Simulation summary

In2GaAsSb2 (P3m1), at 6 GPa
functional: HSE06
calculated E_gap: 0.33 eV

Mg3ZnO4 (magnesium zinc oxide) (R-3m), +0.5% uniaxial strain parallel to [0001]
functional: rigid-ion Morse (force field)
volume: 9.4 Å³/atom

CsCl-type cobalt monosilicide, ε_biax = +3.6% in the (111) plane
functional: PBEsol
remark: without LO-TO splitting
highest optical phonon frequency at Γ: 350 1/cm
experimental value: unstrained CoSi (B20 cubic, P213): highest zone-centre phonon 423.4 cm⁻¹ (single crystal, 40 K, inelastic neutron scattering)

Ti-Co-Be compound TiCo2Be (Fm-3m), ε_biax = +0.75% in the (110) plane
functional: PBEsol
remark: doubtful
density of states within about 0.2 eV of the Fermi energy: 0.174 states/eV per atom

TiCrCSi (R3m), -4.5% uniaxial strain parallel to [0001]
functional: LDA
density of states within about 0.2 eV of the Fermi energy: 0.769 states/eV per atom
Fermi velocity averaged over the Fermi surface: 2.246 10⁵ m/s

VPtTe4 (vanadium platinum telluride) (P2/m), at 8 gigapascals
functional: PBEsol
net magnetization: 0.26 μ_B/atom

MgZnO2 (magnesium zinc oxide) (R3m)
functional: PBE
static relative permittivity: 7.8

Ca-Co-Ag compound Ca2CoAg (P4/mmm)
functional: r²SCAN
net magnetization: 0.17 μ_B/atom

Ir-Sn compound Ir5Sn7 (I4mm)
functional: LDA
remark: doubtful
density of states within about 0.4 eV of the Fermi energy: 0.380 states/eV per atom

Sn3Ge5 (Pm), +0.5% biaxial strain in the (001) plane
functional: PBE
density of states within about 0.2 eV of the Fermi energy: 0.111 states/eV per atom

1T-HfS2 (P-3m1), +1.12% shear strain between [1-100] and [0001]
functional: PBE+D3(BJ)
static relative permittivity: 30.2
experimental value: unstrained HfS2 (CdI2 type, P-3m1): static permittivity 23.1 (in the basal plane, 298 K, infrared reflectance)

Ba2SrSn3O9 (Cmmm)
functional: PBEsol
enthalpy of formation: -2.33 eV per atom

antimony(III) telluride, isolated sheet
functional: PBE
ionisation energy: 5.02 eV

Zr-Al-Pb-Sn compound Zr10AlPb6Sn (P-31m)
functional: PBEsol
volume: 21.9 Å³/atom

Sc6C5N (C2/m)
functional: LDA
crystallographic density D_x: 4.005 g cm⁻³
average nearest-neighbor distance: 2.244 angstrom
lattice constant a: 5.587 angstrom
lattice parameter b: 9.661 angstrom
unit cell dimension c: 5.600 angstrom
lattice angle β of the conventional cell: 109.4 °

face-centered cubic elemental silver
functional: LDA
density of states within about 0.2 eV of the Fermi energy: 0.259 states/eV per atom
Hill-averaged shear modulus G_H: 36.82 GPa
VRH Young's modulus: 101.3 GPa
single-crystal elastic constant C11: 161.3 GPa
single-crystal elastic constant C12: 122.8 GPa
single-crystal elastic constant C44: 56.68 GPa
experimental value: shear modulus 29 GPa (fcc), Young's modulus 79 GPa (fcc), C11 123 GPa, C12 90.7 GPa (fcc, single crystal, 298 K, adiabatic), C44 45.5 GPa (single crystal, 298 K)